Computed values

At the PET-MAD-S 1.6 (machine-learned potential) level, Cd5SSe2Te2 (R3m, No. 160) (remark: without LO-TO splitting) shows a highest optical phonon frequency at Γ of 208 cm⁻¹.
According to DFT (PBEsol), Ga4Sb3P (P-43m, No. 215) (under uniaxial strain of -1.5% in the [111] direction) (remark: without LO-TO splitting) has a highest optical phonon frequency at Γ of 317 cm⁻¹.
According to DFT (PBEsol), Fe2Al3Ga (C2, No. 5) (under biaxial strain of -1% in the (001) plane) has a cell volume per atom of 12.4 Å3/atom.
At the HSE06+D3(BJ) level, Mo2S2SeTe (Cm) (+2% biaxial strain in the (100) plane, other dimensions held) shows a calculated E_gap of 0.89 eV.
According to optB88-vdW, BaTaN2 (R-3m) has an average DOS within approximately ±0.2 eV of the Fermi level of 0.403 states/eV per atom, a ⟨v_F⟩ of 5.008 10⁵ m/s, a G_H of 109.0 GPa, a VRH Young's modulus of 267.4 GPa, a c11 of 322.5 GPa and a c12 of 91.42 GPa.
According to DFT-LDA, Ge2TeSe (Pm, No. 6) has a cell volume per atom of 23.7 Å3/atom.
According to r2SCAN meta-GGA, Y2CN2O2 (P-3m1, No. 164) has an a-axis length of 3.708 angstrom, a length of lattice vector c of 8.180 angstrom, a calculated density of 4.260 g/cm3 and an average nearest-neighbor distance of 1.797 angstrom.
According to DFT (PBEsol), Pt2Ni2AgIrAl6 (I4mm, No. 107) has an average DOS within approximately ±0.4 eV of the Fermi level of 0.338 states/eV per atom, a G_H of 56.69 GPa, a VRH Young's modulus of 154.1 GPa, a highest Gamma-point phonon wavenumber of the calculated cell of 365.9 cm⁻¹, a ν_H of 0.359 and an aggregate compressional wave velocity V_P of 5.093 km/s.
At the r²SCAN-L level, LiAlSnPbO6 (R3) shows a mixing energy relative to LiAlPb2O6 and LiAlSn2O6 in the R3 structure of -2.552 meV per atom.
According to DSH, SbAsOS2 (Cmc21, No. 36) has a calculated E_gap of 1.54 eV.
According to HSE12s, Pt2Mo-type VNi2 (Immm, No. 71) (under biaxial strain of -0.8% in the (010) plane) has a cell volume per atom of 10.8 Å3/atom. Measurements on unstrained VNi2 (Immm) find a volume of 11.57 Å³/atom (diffraction).
According to r2SCAN meta-GGA, ZrTiPd (P4/nmm, No. 129) (under biaxial strain of +0.8% in the (001) plane) has an average DOS within approximately ±0.2 eV of the Fermi level of 0.752 states/eV per atom, a strain energy per atom of 0.526 meV per atom and a mean in-plane stress σ_∥ (positive = tensile) of 0.911 GPa.
At the HSE06 hybrid DFT level, PbTi2O5 (C2, No. 5) (in the BaTi2O5 lattice) shows a calculated direct band gap of 3.999 eV.
At the HSE06 hybrid DFT level, CN (Pnnm, No. 58) shows a calculated E_gap of 5.23 eV.
According to WC, Ti2Ag (I4/mmm) (-1.5% uniaxial strain along [001]) has an average DOS within approximately ±0.2 eV of the Fermi level of 0.634 states/eV per atom, a ⟨v_F⟩ of 3.475 10⁵ m/s, a strain energy per atom of -0.205 meV per atom and a uniaxial stress σ (positive in tension) of -0.532 GPa.
At the PET-OMAD-S (machine-learned potential) level, Sc2SiGe (Amm2, No. 38) (sheared by +2.25% between the [010] and [001] axes) shows a strain energy per atom of 1.529 meV per atom and a σ_shear of 1.201 GPa.
According to DFT (PBEsol), SrNb2O6 (strontium metaniobate) (C2/m, No. 12) has a G_H of 45.89 GPa, a VRH Young's modulus of 118.5 GPa, a ν_H of 0.291, an aggregate compressional wave velocity V_P of 5.767 km/s and a transverse sound velocity v_t of the polycrystalline aggregate of 3.128 km/s.
According to SevenNet-0 (machine-learned potential), Na3Cd2Cl7 (I4/mmm) has a cell volume per atom of 27.7 Å3/atom.
At the r²SCAN+D3(BJ)-ATM level, Zr4Ta4HgAu3 (I4mm, No. 107) shows an average DOS within approximately ±0.4 eV of the Fermi level of 0.791 states/eV per atom.
According to r2SCAN meta-GGA, InB2NSb2 (Cm, No. 8) has a frequency of the lowest Γ-point optical mode (negative values denote imaginary frequencies) of -48.99 cm⁻¹.
At the DFT (PBEsol) level, KLi2F3 (Immm) (-1.6% biaxial strain in the (010) plane) shows a cell volume per atom of 11.3 Å3/atom.
At the r2SCAN meta-GGA level, SrScZn2Ga2 (P-3m1, No. 164) shows a bulk resistivity × MFP, c direction of 28.61 10⁻¹⁶ Ω m².
At the r2SCAN meta-GGA level, AgHg2InSe3S (Cm, No. 8) shows a formation energy of -0.40 eV per atom.
At the WC level, CsBeAs (P-6m2, No. 187) shows a cell volume per atom of 25.7 Å3/atom.